Computed values

With GGA-PBE, we obtain for Sn2Mg3Pd3 (Pmm2, No. 25) a lattice parameter along the a axis of 4.424 Å, a unit-cell parameter b of 6.257 Å and a c-axis lattice parameter of 5.333 Å.
With GGA-PBEsol, we obtain for BiAs (C2/m, No. 12) a lattice parameter along the a axis of 7.659 Å, a unit-cell parameter b of 4.168 Å, a c-axis lattice parameter of 7.273 Å, a density of 8.659 g/cm³, an average nearest-neighbor distance ⟨dNN⟩ of 2.702 Å and a lattice parameter β (conventional cell) of 110.3 °.
With GGA-PBE, we obtain for TiWO4 (Cmmm, No. 65) a lattice parameter along the a axis of 6.685 Å, a unit-cell parameter b of 6.926 Å, a c-axis lattice parameter of 2.875 Å, a density of 7.378 g/cm³, an average nearest-neighbor distance ⟨dNN⟩ of 1.992 Å and a smallest interatomic separation of 1.973 Å.
Calculations on Sb substituting for Ti in brookite TiO2 (Pbca, No. 61) (substituted fraction x = 1/16) with GGA-PBE yield a lattice parameter along the a axis of 5.205 Å, a unit-cell parameter b of 9.287 Å, a c-axis lattice parameter of 5.518 Å, an average distance from the dopant site to its 6 nearest neighbors of 2.023 Å and a change in average atomic volume of 1.235 %.
Calculations on TaW3S8 (Pmm2) with r²SCAN+D3(BJ) yield a lattice parameter along the a axis of 3.210 Å, a unit-cell parameter b of 12.27 Å and a c-axis lattice parameter of 5.565 Å.
With GGA-PBE, we obtain for Al3N2As (Imm2) a lattice parameter along the a axis of 3.299 Å, a unit-cell parameter b of 10.35 Å, a c-axis lattice parameter of 4.825 Å, a density of 3.706 g/cm³, an average nearest-neighbor distance ⟨dNN⟩ of 2.007 Å and a smallest interatomic separation of 1.918 Å.
With PBE+D3(BJ), we obtain for BiSbSTe2 (C2/m, No. 12) a lattice parameter along the a axis of 19.59 Å, a unit-cell parameter b of 4.193 Å, a c-axis lattice parameter of 7.277 Å, a density of 6.921 g/cm³, an average nearest-neighbor distance ⟨dNN⟩ of 2.952 Å and a lattice parameter β (conventional cell) of 97.04 °.
With PBE+D3(BJ), we obtain for As substituting for Te (site 3 of 3) in Ga4Te3S (P3m1, No. 156) (x_As = 8.33%) a lattice parameter along the a axis of 3.974 Å, a c-axis lattice parameter of 16.02 Å, an average distance from the dopant site to its 3 nearest neighbors of 2.441 Å and a change in average atomic volume of -1.543 %.
Calculations on MoNiSr2O6 (I4/m, No. 87) with r²SCAN yield a lattice parameter along the a axis of 5.539 Å and a c-axis lattice parameter of 7.923 Å. As measured, it has a = 5.549, c = 7.896 Å (diffraction).
Calculations on S substituting for N (site 1 of 2) in beta-Si3N4 (substituted fraction x = 1/24) with GGA-PBE yield a lattice parameter along the a axis of 7.736 Å, a c-axis lattice parameter of 2.962 Å, an average distance from the dopant site to its 3 nearest neighbors of 2.145 Å and a change in average atomic volume of 3.143 %.
Calculations on Zr2HfCN2 (P-3m1, No. 164) with GGA-PBEsol yield a lattice parameter along the a axis of 3.239 Å, a c-axis lattice parameter of 7.919 Å, a density of 9.252 g/cm³, an average nearest-neighbor distance ⟨dNN⟩ of 2.259 Å and a smallest interatomic separation of 2.237 Å.
Calculations on substitutional Mg in hcp In (substituted fraction x = 1/36) with r²SCAN yield a lattice parameter along the a axis of 3.329 Å, a c-axis lattice parameter of 5.473 Å, an average distance from the dopant site to its 12 nearest neighbors of 3.305 Å and a change in average atomic volume of -0.617 %.
Calculations on Pb substituting for Al (site 1 of 4) in Al7GaN8 (Cmmm, No. 65) (substituted fraction x = 1/14) with GGA-PBEsol yield a lattice parameter along the a axis of 5.873 Å, a unit-cell parameter b of 8.321 Å, a c-axis lattice parameter of 5.864 Å, an average distance from the dopant site to its 6 nearest neighbors of 2.264 Å and a change in average atomic volume of 6.325 %.
With GGA-PBEsol, we obtain for Pb4Se3S (Pm-3m, No. 221) a lattice parameter along the a axis of 6.049 Å.
With GGA-PBEsol, we obtain for Sb substituting for Hf in HfMg2SiO6 (R3, No. 146) (substituted fraction x = 1/4) a lattice parameter along the a axis of 5.066 Å, a c-axis lattice parameter of 13.49 Å, an average distance from the dopant site to its 6 nearest neighbors of 2.133 Å and a change in average atomic volume of 0.577 %.
Calculations on Si substituting for Sb in AsSbSe3 (Pnma) (1 in 8) with rVV10 yield a lattice parameter along the a axis of 12.66 Å, a unit-cell parameter b of 3.912 Å, a c-axis lattice parameter of 10.97 Å, an average distance from the dopant site to its 5 nearest neighbors of 2.687 Å and a change in average atomic volume of -0.643 %.
Calculations on Bi substituting for Cd in CdPbSSe (P3m1, No. 156) (substituted fraction x = 1/9) with rev-vdW-DF2 yield a lattice parameter along the a axis of 4.070 Å, a c-axis lattice parameter of 7.088 Å, an average distance from the dopant site to its 6 nearest neighbors of 2.888 Å and a change in average atomic volume of 1.459 %.
With GGA-PBE, we obtain for O substituting for N in Sr2NCl (R-3m, No. 166) (x_O = 25%) a lattice parameter along the a axis of 3.894 Å, a c-axis lattice parameter of 21.09 Å, an average distance from the dopant site to its 6 nearest neighbors of 2.654 Å and a change in average atomic volume of -2.140 %.
Calculations on Si substituting for Ga (site 4 of 5) in AlGa5As6 (Pm, No. 6) (substituted fraction x = 1/10) with r²SCAN yield a lattice parameter along the a axis of 6.959 Å, a unit-cell parameter b of 4.025 Å, a c-axis lattice parameter of 9.816 Å, an average distance from the dopant site to its 4 nearest neighbors of 2.417 Å and a change in average atomic volume of 0.636 %.
With GGA-PBEsol, we obtain for AgCdSb (F-43m) a lattice parameter along the a axis of 6.552 Å, a density of 8.079 g/cm³, an average nearest-neighbor distance ⟨dNN⟩ of 2.837 Å and a smallest interatomic separation of 2.837 Å.
With LDA, we obtain for Zn4Li4AsP3 (P-43m, No. 215) a lattice parameter along the a axis of 5.656 Å.
With GGA-PBEsol, we obtain for P substituting for O (next to 3 Cd and 1 Mg) in ZnCdMgO3 (P3m1, No. 156) (substituted fraction x = 1/18) a lattice parameter along the a axis of 3.358 Å, a c-axis lattice parameter of 16.66 Å, an average distance from the dopant site to its 4 nearest neighbors of 2.462 Å and a change in average atomic volume of 2.534 %.
With GGA-PBE, we obtain for SnCaRb2Cl6 (R3, No. 146) a lattice parameter along the a axis of 7.775 Å and a c-axis lattice parameter of 18.77 Å.
Calculations on V substituting for Ti in TiSnSe4 (P-3m1) (under +1% of biaxial strain in the (0001) plane, 1 in 4) with PBE+D3(BJ) yield a lattice parameter along the a axis of 3.717 Å, a c-axis lattice parameter of 11.67 Å, an average distance from the dopant site to its 6 nearest neighbors of 2.567 Å and a change in average atomic volume of -0.793 %.